DFT results

CoS2 (space group Pa-3), (001) surface, 10.8 Å film | GGA-PBEsol | net magnetic moment μ: 0.00 μB per atom
TiMoMn₄ (space group F4̄3m), neutral Mn antisite on the Ti site, 24-atom cell | SOGGA | density of electronic states g(E) within roughly 0.4 eV on either side of the Fermi level: 1.362 states/eV per atom | spin polarization around the Fermi energy: -6.52 % | total spin moment ms of the cell: 0.827 μ_B | maximum local spin moment: 2.440 μ_B
CuNiCo6Al4 (space group I4/mmm) | PET-OMat-S (machine-learned potential) | average volume per atom: 11.4 Å3/atom
Hf₃Au₂Al (space group Fd3̄m), neutral vacant Al site, 24-atom cell | r2SCAN meta-GGA | calculated energy separation between the highest filled and lowest empty states: 0.000 eV
NiCu (space group R-3m) | PET-OMat-S (machine-learned potential) | average volume per atom: 11.2 Å3/atom
Pd₈AgZn₂ (space group Immm) | HSE06 hybrid DFT (remark: doubtful: it includes the strain energy of another functional's geometry) | E_form: -0.29 eV per atom
V₃SiC(110) (space group Cmcm), 5.8 Å film | r2SCAN+rVV10 | density of electronic states g(E) within roughly 0.2 eV on either side of the Fermi level: 0.848 states/eV per atom
InSn₃Se₄(110) (space group P4/mmm), 8.9 Å film | HSE06 hybrid DFT (remark: doubtful: it includes the strain energy of another functional's geometry) | surface energy: 0.21 J m⁻²
Hf₂Ni₂GaBi (space group I4̄2d) | HSE06 hybrid DFT | E_form: -0.60 eV per atom
SbPS4 (space group C2221), (110) surface, 10.9 Å film | SCAN (remark: doubtful: it includes the strain energy of another functional's geometry) | surface energy: -0.12 J m⁻²
NiCl₂ (space group P6₃mc) | r2SCAN+rVV10 | average volume per atom: 19.6 Å3/atom [measured: NiCl2 (R-3m): volume 20.31 Å³/atom (diffraction)]
Y2PdGa (space group Fm-3m) | optB88-vdW (remark: doubtful: it includes the strain energy of another functional's geometry) | E_form: -0.76 eV per atom
Ba2MgAg3Sn4 (space group P-4m2), neutral Ag vacancy (5-fold site), 30-atom cell | GGA-PBEsol | density of electronic states g(E) within roughly 0.4 eV on either side of the Fermi level: 0.467 states/eV per atom
VRh₄Pt₄(110) (space group I4/mmm), 17.3 Å film | r2SCAN meta-GGA | density of electronic states g(E) within roughly 0.2 eV on either side of the Fermi level: 0.870 states/eV per atom
RuPt (space group P4/mmm), neutral Pt vacancy, 32-atom cell, Pt-rich | r2SCAN meta-GGA | ΔEf: 2.03 eV
Cs₂InCrI₅Cl (space group I4mm) | HSE06 hybrid DFT (remark: not the ground state) | average volume per atom: 42.1 Å3/atom
Zr2PtGe, (010) film, about 8 Å thick (on the ordered crystal's own axes), with Au for the outermost Pt | HSE06 hybrid DFT | calculated Eg: 0.00 eV
L12 YPd3 (space group Pm-3m) | HSE06 hybrid DFT | calculated Eg: 0.00 eV [measured: band gap 0 eV (a metal, no gap)]
Zr3Pd2Zn7 (space group C2/m), neutral Pd vacancy, 36-atom cell, from the pure elements | r2SCAN-L (remark: doubtful: it includes the strain energy of another functional's geometry) | ΔEf: 1.59 eV
ordered Ga₀.₅Al₀.₅Cl₂ (space group P2₁/c), S-for-Cl substitution (site 2 of 4), 1 in 16 | DFT-LDA | total spin moment ms of the cell: 1 μ_B | maximum local spin moment: 0.317 μ_B
MgSc₂Hf (space group R3̄m) | GGA-PBEsol | minimum optical phonon frequency ω_min at the Γ point (imaginary modes negative): 75.35 1/cm
Cu₂CdGeSe₃Te (space group Cm), S-for-Te substitution, 1 in 4 | DFT-LDA | calculated energy separation between the highest filled and lowest empty states: 0.000 eV
NbW2S3Se3 (space group P3m1), Sb substituting for Nb, 1 in 4 | rVV10 | density of electronic states g(E) within roughly 0.4 eV on either side of the Fermi level: 0.192 states/eV per atom
ordered RuGe₀.₂₅Si₀.₇₅(110) (space group P4/mmm), 10.4 Å film | GGA-PBEsol | work function φ: 4.94 eV
La3Rh2CuIn3 (space group P-62m) | r2SCAN meta-GGA | average volume per atom: 23.1 Å3/atom
thortveitite-type Sc₂Ge₂O₇, Li-for-Ge substitution, 25% Li | optB88-vdW | total spin moment ms of the cell: 2.999 μ_B | maximum local spin moment: 0.559 μ_B
SrRhO6I (space group P312), (11-20) surface, 10.4 Å film | HISS+SOC | calculated Eg: 3.23 eV
Sr₂YTaO₆ (space group P2₁/c) | r2SCAN meta-GGA | average volume per atom: 14.1 Å3/atom [measured: volume 14.04 Å³/atom (293 K, diffraction)]
Nb₂VCN₂ (space group Pm), P-for-C substitution (site 1 of 2), 1 in 4 | SOGGA11 (remark: doubtful: it includes the strain energy of another functional's geometry) | ΔE_sub: 0.83 eV
YBiO₂I₂ (space group P4mm), two-dimensional (2D) nanosheet, 1 layer | rVV10 | energy of cleavage: 0.34 J m⁻²
ScAgTe₂(112̄0) (space group R3m), 6.3 Å film | HISS+SOC (remark: doubtful: it includes the strain energy of another functional's geometry) | surface energy: 0.44 J m⁻²
BaMnP(100) (space group P4/nmm), 9.4 Å film | HSE03 (remark: doubtful) | work function φ: 2.55 eV